1. KO3Ru (#166): r²SCAN cell volume per atom 13.6 Å³ per atom
2. PbNi3O6 (P-1): r2SCAN+U cell volume per atom 11.8 Å³ per atom
3. CuGaI4 (I-42m): r2SCAN+rVV10 cell volume per atom 34.8 Å³ per atom [measured: CuGaI4 (I-4): volume 35.91 Å³/atom (diffraction)]
4. GeNbSb (#129): r2SCAN+rVV10 cell volume per atom 18.9 Å³ per atom
5. Ba2CuO3Br (C2/m): r2SCAN+rVV10 cell volume per atom 21.5 Å³ per atom
6. AsCoH3O6 (#4): r2SCAN+rVV10 cell volume per atom 8.4 Å³ per atom
7. N4O3S4 (#42): r2SCAN+D4 cell volume per atom 16.9 Å³ per atom [measured: N4O3S4 (P21/c): volume 16.30 Å³/atom (diffraction)]
8. B3CoMo4 (#140): r²SCAN cell volume per atom 10.9 Å³ per atom
9. Br4Hf (#13): r2SCAN+rVV10 cell volume per atom 31.7 Å³ per atom
10. orthorhombic HgO: r2SCAN+rVV10 cell volume per atom 17.0 Å³ per atom [measured: volume 16.07 Å³/atom (diffraction)]
11. BBe2F2NaO3 (#155): HSE cell volume per atom 10.8 Å³ per atom [measured: BBe2F2NaO3 (C2): volume 10.66 Å³/atom (diffraction)]
12. As2Li2RaZn (#156): r²SCAN cell volume per atom 22.0 Å³ per atom
13. Zn2SiO4-III (Pnma): HSE cell volume per atom 12.6 Å³ per atom [measured: Zn2SiO4 (R-3): volume 12.42 Å³/atom (diffraction)]
14. Lu2NiSi3 (#20): r²SCAN cell volume per atom 17.3 Å³ per atom
15. ordered K0.5Na0.5NiF3 (#225): GGA-PBE cell volume per atom 13.0 Å³ per atom
16. B2CoFe3Mn2 (#38): r²SCAN cell volume per atom 10.0 Å³ per atom
17. NaTe2Tl (#194): r2SCAN+rVV10 cell volume per atom 35.3 Å³ per atom
18. NiCoO4 (P2/m): r2SCAN+U cell volume per atom 10.3 Å³ per atom
19. Mg3SiS4I2 (C2): r²SCAN cell volume per atom 27.2 Å³ per atom
20. Mg2AuIn2 (Cmmm): GGA-PBE cell volume per atom 22.4 Å³ per atom
21. LuO4Ta (#88): r2SCANh cell volume per atom 11.8 Å³ per atom [measured: LuO4Ta (P2/c): volume 11.92 Å³/atom (diffraction)]
22. BHoMoS (#186): GGA-PBE cell volume per atom 15.8 Å³ per atom
23. Rb6Mg7Pb5 (I4mm): r²SCAN cell volume per atom 39.0 Å³ per atom
24. MnSe4Zn3 (#215): r²SCAN cell volume per atom 23.4 Å³ per atom